First-principles data

NaLiCu$_{2}$Te$_{2}$ (No. 164) was studied in PET-OMat-S (machine-learned potential), where its atomic volume equals 21.3 A^3/atom.
Within DFT (PBEsol), AgIn (No. 74) is found to have an atomic volume of 20.3 A^3/atom.
Within DFT (PBE), LaEuAl$_{8}$ (No. 65) is found to have an atomic volume of 21.3 A^3/atom.
Measurements on unstrained Si3N4 (P63/m) find a volume of 10.39 Å³/atom (200 K, diffraction). Within MACE-MPA-0+D3(BJ) (machine-learned potential), β-Si$_{3}$N$_{4}$ (+3% uniaxial deformation along [11$\bar{2}$0]) is found to have an atomic volume of 10.6 A^3/atom.